Computed values

Task: estimate the DFT-r2SCAN result for tetragonal La6Co13Sn in I4/mcm, no. 140.
Answer: atomic volume 19.0 Å³/atom

Task: estimate the DFT-r2SCAN result for LaAu8Ga4 in I4/mmm.
Answer: atomic volume 18.2 Å³/atom

Task: estimate the DFT-r2SCAN result for La6FeAg2 in P21/c.
Answer: atomic volume 31.4 Å³/atom

Q: What does r2SCAN+rVV10 give for Y6Au2TeSe3 in C2/m?
A: The atomic volume is 25.2 Å³/atom.

Q: What does DFT-r2SCAN give for Ce3Ti2N6 in I4/mmm?
A: The atomic volume is 13.6 Å³/atom.

Q: What does DFT-r2SCAN give for TiTaFeRu in F-43m?
A: The atomic volume is 14.6 Å³/atom.

Task: estimate the r2SCAN+rVV10 result for YPS4 in P-1.
Answer: atomic volume 23.6 Å³/atom
In experiments on YPS4 (I41/acd), the volume is 22.47 Å³/atom (diffraction).

Task: estimate the DFT-r2SCAN result for tetragonal Ni6GeSe2 in I4mm, no. 107.
Answer: atomic volume 13.1 Å³/atom

Task: estimate the r2SCAN+rVV10 result for CaAlC in R-3m.
Answer: atomic volume 16.7 Å³/atom

Task: estimate the DFT-r2SCAN result for Y2MgAu2 in P4/mbm.
Answer: atomic volume 23.6 Å³/atom

Task: estimate the DFT-r2SCAN result for Mg2GeO4 in Imma.
Answer: atomic volume 10.3 Å³/atom
As measured, Mg2GeO4 (Fd-3m) has a volume of 10.01 Å³/atom (diffraction).

Q: What does DFT-r2SCAN give for tetragonal NpCu2Ge2 in I4/mmm, no. 139?
A: The atomic volume is 17.2 Å³/atom.